Simulation summary

r²SCAN+D3(BJ) predicts that Mg2V2I3Br5 (Cm) (remark: not the ground state) has a volume of 29 Å³/atom.
HSE predicts that Zr3Pd4Bi4 (I-42m) has a hole mass (harmonic mean over directions) of 0.525 m_e.
r²SCAN+D3(BJ)-ATM gives GeSi5N8 (F-43m) a volume of 8 Å³/atom.
AM05 gives FeIr7 (Fm-3m) (at 5 GPa) (remark: not the ground state) a volume of 14 Å³/atom.
r²SCAN predicts that Mg2SnSiO6 (R3) has a density of 4.871 g/cm³, a mean distance to the nearest neighbour of 1.878 Å, a lattice constant a of 5.029 Å, a lattice constant c of 13.60 Å, a mean distance from Si to its 6 nearest neighbours of 1.820 Å and a mean distance from Sn to its 6 nearest neighbours of 2.066 Å.
HSE predicts that Na2N2Cl (C2/m) has a density of states within about 0.4 eV of the Fermi level of 0.278 states/eV per atom.
SOGGA predicts that zinc-blende boron phosphide (F-43m) (-1.2% biaxial strain in the (111) plane) has a volume of 11 Å³/atom. In experiments on unstrained BP (F-43m), the volume is 11.68 Å³/atom (diffraction).
r²SCAN gives orthorhombic lanthanum lutetium oxide (+1% biaxial strain in the (001) plane) a lowest optical phonon at the zone centre (negative if imaginary) of 76.61 cm⁻¹, a mean electronic relative permittivity of 4.345 and a long-wavelength refractive index (mean over directions) of 2.084.
r²SCAN-L predicts that Bf-titanium monoboride has a calculated band gap of 0.0 eV. In experiments on TiB (Pnma), the band gap is 0 eV (a metal, no gap).
PET-OMat-S (machine-learned potential) predicts that Lu2TaNbSe8 (C2) has an energy of formation of -1.0 eV/atom.
r²SCAN predicts that Zr2NbAg (P4/mmm) has a resistivity times mean free path, ρλ (in the basal plane) of 8.774 10⁻¹⁶ Ω m² and a resistivity times mean free path, ρλ (along c) of 11.93 10⁻¹⁶ Ω m².
HISS gives Nb2Ru (I4/mcm) a volume of 17 Å³/atom.
r²SCAN+rVV10 predicts that NiCuAl (Imm2) has a calculated band gap of 0.0 eV.
r²SCAN gives Mo4ZnC2P (P-6m2) (on the lattice of Nb4ZnC2P) (remark: doubtful) a resistivity from phonons at 300 K (in the basal plane) of 77.44 μΩ cm, a resistivity from phonons at 300 K (along c) of 305.2 μΩ cm, an electron-phonon coupling constant λ of 1.122 and an electrons' mean free path at 300 K of 1.461 nm.
HSE predicts that VW (Cmmm) has a volume of 14 Å³/atom.
r²SCAN+SOC gives Y3O (R-3c) a calculated band gap of 0.0 eV.
HSE gives MgScSe2 (R-3m) an energy of formation of -1.5 eV/atom.
MACE-MPA-0+D3(BJ) (machine-learned potential) predicts that LaScCu2O4 (P-3m1) has an elastic constant C44 of 15.98 GPa, a Poisson's ratio (Hill average) of 0.382, a longitudinal speed of sound in a polycrystal of 5.597 km/s, a transverse speed of sound in a polycrystal of 2.444 km/s and an elastic Debye temperature of 329.9 K.
EV93 predicts that Ba3SrTa2O9 (P-3m1) has a mean electronic relative permittivity of 4.237, a long-wavelength refractive index (mean over directions) of 2.058 and a birefringence (extraordinary less ordinary index) of -0.065.
PBEsol+DMFT predicts that TaV2S5Se (P3m1) has a largest lasting moment of a d shell in the paramagnet of 0.592 μB, a largest instantaneous moment of a d shell of 1.860 μB and a mass enhancement of the quasiparticles of 1.452.
MACE-MPA-0 (machine-learned potential) gives Pd6Ge2S (P-62m) (remark: doubtful: it relaxed to a cell whose proportions differ from the given one's by over 8%) an elastic constant C44 of 41.41 GPa, a Poisson's ratio (Hill average) of 0.423, a longitudinal speed of sound in a polycrystal of 4.066 km/s, a transverse speed of sound in a polycrystal of 1.484 km/s and an elastic Debye temperature of 201.7 K.
B1WC predicts that MgB2GeO6 (R-3) has a calculated band gap of 6.3 eV.
optB88-vdW gives NiCuIn (F-43m) (remark: without LO-TO splitting) a top optical phonon of 213 cm-1.
AM05 predicts that Au3Ni (P63/mmc) has a volume of 15 Å³/atom.